Formula & Symmetry & System & Theory & Remark & Result & measured \\
\hline
Nb6NiPt & Pm-3 & - & HSE06 hybrid DFT & - & density of states within about 0.2 eV of the Fermi energy 0.768 states/eV per atom; Hill-averaged shear modulus G$_{H}$ 97.14 GPa; Hill-averaged Young's modulus 252.8 GPa; elastic constant C$_{11}$ 415.4 GPa; elastic constant C$_{12}$ 110.1 GPa; elastic constant C$_{44}$ 71.19 GPa & - \\
stannite-type Cu$_{2}$HgSe$_{4}$Sn & - & +1.5% uniaxial strain along [110] & HSE06 hybrid DFT & - & theoretical lowest direct band-gap energy E$_{dir}$ 0.279 eV & unstrained Cu2HgSe4Sn (tetragonal, I-42m): band gap 0.17 eV \\
AlNbTiW & I4/mmm & - & HSE06 hybrid DFT & - & B$_{0}$ 176 GPa & - \\
GePtZn$_{2}$ & P6$_{3}$/mmc & - & PET-OMat-S (machine-learned potential) & - & Hill-averaged shear modulus G$_{H}$ 20.72 GPa; Hill-averaged Young's modulus 58.44 GPa; elastic constant C$_{11}$ 153.7 GPa; elastic constant C$_{12}$ 133.8 GPa; elastic constant C$_{13}$ 55.78 GPa; elastic constant C$_{33}$ 183.8 GPa & - \\
Gd$_{3}$OSc & Pm$\bar{3}$m & at 4.5 GPa & PBEsol+SOC & not the ground state & magnetic moment 4.26 Bohr magnetons per atom & - \\
AgCl$_{3}$Mg & P$\bar{3}$1m & -1.2% biaxial strain in the (11-20) plane & r2SCAN meta-GGA & - & theoretical band gap E$_{g}$ 3.68 eV & - \\
K2NiF4-type dicalcium silicate & I4/mmm & +2% biaxial strain in the (100) plane, other dimensions held & r2SCAN+D4 & - & ε(0) 17.1 & - \\
LaPSSr & R3m & - & TM & - & electron effective mass m* 0.36 m_0 & - \\
Cl$_{6}$Cs$_{2}$MgPb & Fm$\bar{3}$m & - & HSE06 hybrid DFT & - & enthalpy of formation -1.83 eV atom⁻¹ & - \\
BaCu2Ga & C2/m & - & HISS & - & theoretical band gap E$_{g}$ 0.00 eV & - \\
AgCs$_{5}$O$_{2}$Te & P4/mmm & - & r2SCAN meta-GGA & - & ε(0) 9.7 & - \\
K$_{2}$O$_{2}$Zn & Ibam & - & r2SCAN meta-GGA & without LO-TO splitting & highest Γ-point phonon frequency 496 cm^-1 & - \\
Ag$_{2}$As$_{2}$BaCa & P$\bar{3}$m1 & -1% biaxial strain in the (11-20) plane & r2SCAN meta-GGA & - & theoretical lowest direct band-gap energy E$_{dir}$ 0.270 eV & - \\
SnGe2Si5 & Pmm2 & -2.4% biaxial strain in the (100) plane & DFT (PBEsol) & without LO-TO splitting & highest Γ-point phonon frequency 483 cm^-1 & - \\
C$_{4}$TiW$_{3}$ & Cmmm & - & r2SCAN meta-GGA & - & enthalpy of formation -0.18 eV atom⁻¹ & - \\
As$_{2}$Ga$_{2}$InP & Imm2 & - & r2SCAN meta-GGA & - & lowest optical-branch frequency at the BZ center (negative for an imaginary mode) 64.50 cm^-1; direction-averaged lattice contribution to the thermal conductivity at 300 K 26.27 W/(m·K); orientation-averaged phonon thermal conductivity at 300 K for isotopically pure material 26.59 W/(m·K) & - \\
B1 indium nitride & - & +1% uniaxial strain along [111] & PET-OMAD-S (machine-learned potential) & without LO-TO splitting & highest Γ-point phonon frequency 287 cm^-1 & InN (F-43m): highest zone-centre phonon 457 cm⁻¹ (film, Raman scattering) \\
AgAuSn & R$\bar{3}$m & - & PET-MAD-S 1.6 (machine-learned potential) & - & Hill-averaged shear modulus G$_{H}$ 11.10 GPa; Hill-averaged Young's modulus 31.48 GPa; energy relative to the F$\bar{4}$3m phase 38.52 meV per atom; Poisson's ratio (Hill) 0.418; polycrystalline P-wave velocity 2.709 km s⁻¹; polycrystalline shear wave velocity 1.014 km s⁻¹ & - \\
CuF$_{6}$Ge & P$\bar{1}$ & -1.5% biaxial strain in the (001) plane & r2SCAN meta-GGA & - & lowest optical-branch frequency at the BZ center (negative for an imaginary mode) 125.4 cm^-1 & - \\
A15 SnV$_{3}$ & Pm$\bar{3}$n & +1% biaxial strain in the (001) plane, other dimensions held & CHGNet 0.3.0 (machine-learned potential) & - & strain energy per atom 3.601 meV per atom; average in-plane normal stress (+ tensile, − compressive) 3.941 GPa & - \\
Ca6Ge2O & Fm-3m & - & DFT (PBEsol) & - & Poisson's ratio (Hill) 0.160; polycrystalline P-wave velocity 5.623 km s⁻¹; polycrystalline shear wave velocity 3.579 km s⁻¹; Debye characteristic temperature from elastic data 407.0 K & - \\
Cu$_{2}$HfRh$_{4}$Zr$_{5}$ & I4mm & - & vdW-DF-cx & - & density of states within about 0.4 eV of the Fermi energy 0.860 states/eV per atom & - \\
CaZn2GaAl & Imm2 & on the lattice of LaZn2GaAl & DFT (PBEsol) & - & bulk resistivity at room temperature 11.7 μΩ-cm & - \\
HRbSbSc & P3m1 & - & WC & - & enthalpy of formation -0.45 eV atom⁻¹ & - \\